Calculated properties

Measurements on TaB2 (P6/mmm) find a resistivity of 33 μΩ cm (298 K). Measurements on TaB2 (hexagonal, P6/mmm) find a resistivity of 37.4 μΩ cm.
Task: estimate the DFT-r2SCAN result for tetragonal TaB2 (space group I41/amd).
Answer: phonon-limited basal-plane resistivity at room temperature 8.883 uOhm cm, c-axis resistivity due to electron-phonon scattering at room temperature 9.774 uOhm cm, λ 0.765 and 300 K electron mean free path 6.975 nm

Task: estimate the EAM (force field) result for triclinic AgAl5 (space group P-1).
Answer: atomic volume 16.6 Å³ per atom

Task: estimate the DFT-r2SCAN result for AlVO4 (space group C2/m) (remark: doubtful).
Answer: effective mass of electrons 3.09 m_0

Q: What does PET-OMat-S (machine-learned potential) give for cubic ScAgZn2 (space group Fm-3m)?
A: The formation energy per atom is -0.29 eV per atom.

Task: estimate the DFT-PBEsol result for K5RbOTe2 (space group I4mm).
Answer: effective mass of electrons 0.27 m_0

Task: estimate the DFT-PBEsol result for Cd2Hg3S3Se2 (space group Imm2) (+1.2% biaxial strain in the (001) plane).
Answer: atomic volume 26.6 Å³ per atom

Task: estimate the AM05 result for ZnCdO2 (space group P-4m2) (remark: doubtful: it includes the strain energy of another functional's geometry).
Answer: E_mix (ref. ZnO and CdO, both F-43m) 23.22 meV per atom

Task: estimate the DFT-PBEsol result for tetragonal Sc6In4AlGa (space group I4/mmm).
Answer: incompressibility 76 GPa

Task: estimate the LAK result for orthorhombic MoPt (space group Pmma) (ε_[001] = +0.5%, uniaxial).
Answer: N(E) within ~0.2 eV of EF 0.583 states/eV per atom, average vF 4.440 10⁵ m/s, strain energy per atom 0.430 meV per atom and longitudinal stress in uniaxial tension (+) or compression (−) 1.960 GPa

Q: What does DFT-PBEsol give for rhombohedral Ca2AuAs (space group R3m)?
A: The modulus of rigidity (Hill average) is 16.86 GPa, the isotropic Young's modulus in the Voigt–Reuss–Hill (VRH) scheme is 44.30 GPa, the single-crystal elastic constant C11 is 65.36 GPa, the single-crystal elastic constant C12 is 31.58 GPa, the single-crystal elastic constant C13 is 27.10 GPa and the single-crystal elastic constant C33 is 56.60 GPa.

Q: What does DFT-r2SCAN give for tetragonal RbNaMg2P2 (space group P4mm)?
A: The static relative permittivity is 12.3.

Task: estimate the GFN1-xTB (tight binding) result for tetragonal AgCu2Cl4 (space group I-4).
Answer: lowest zone-center optical phonon frequency (negative if imaginary) 50.13 cm⁻¹

Q: What does r²SCAN-L give for rhombohedral AgSn2 (space group R-3m)?
A: The formation energy per atom is 0.12 eV per atom.

Task: estimate the DFT-HSE06 result for Ag3AlGa2O6 (space group C2/m) (remark: doubtful).
Answer: direction-averaged hole mass mh (harmonic mean) 1.042 m_0

Task: estimate the B3PW91 result for tetragonal CsLiO (space group P4/nmm).
Answer: theoretical minimum direct energy gap 3.364 eV

In experiments on SnSe (Fm-3m), the volume is 27.27 Å³/atom (diffraction).
Task: estimate the r²SCAN+rVV10 result for orthorhombic SnSe (space group Pnma).
Answer: atomic volume 27.3 Å³ per atom